Computed values

compound	symmetry	method	remark	formation energy [eV per atom]	measured
VReS₃Te	No. 156	r²SCAN+D3(BJ)	-	-0.61	-
RaAuSeF	P4/nmm	LDA	-	-1.94	-
Ga2Ge2O7	C2/m	SevenNet-0 (machine-learned potential)	-	-1.72	-
ZrMoSe₄	No. 187	HSE	doubtful: it includes the strain energy of another functional's geometry	-0.97	-
Cu₂La₂Sb₂N	No. 139	LDA	-	-0.60	-
BaSr₂CaTe₄	No. 10	PET-MAD-S 1.6+D3(BJ) (machine-learned potential)	-	-2.06	-
Co₄NiPtGa₆	No. 139	HSE	-	-0.22	-
AgLiHgSiS₄	No. 82	HSE	-	-0.70	-
La₂AgAuIn₂Ga₄	No. 5	SevenNet-0 (machine-learned potential)	-	-0.52	-
BaZnGa2Al	I-4m2	SevenNet-0 (machine-learned potential)	-	-0.38	-
CaMgSi₂Ge	No. 6	OFR2	doubtful: it includes the strain energy of another functional's geometry	-0.13	-
KIrSe2	R3m	r²SCAN	-	-0.76	-
perovskite YRuO₃	-	GGA-PBEsol	-	-2.25	-
yttrium tribromide	No. 148	rVV10	-	-2.19	formation enthalpy -845.6 kJ/mol (298 K, solution calorimetry in 4 N HX)
MgLaYAl	No. 216	HSE	-	-0.35	-
Y₂Rh₂PbSi	No. 74	LDA	-	-0.78	-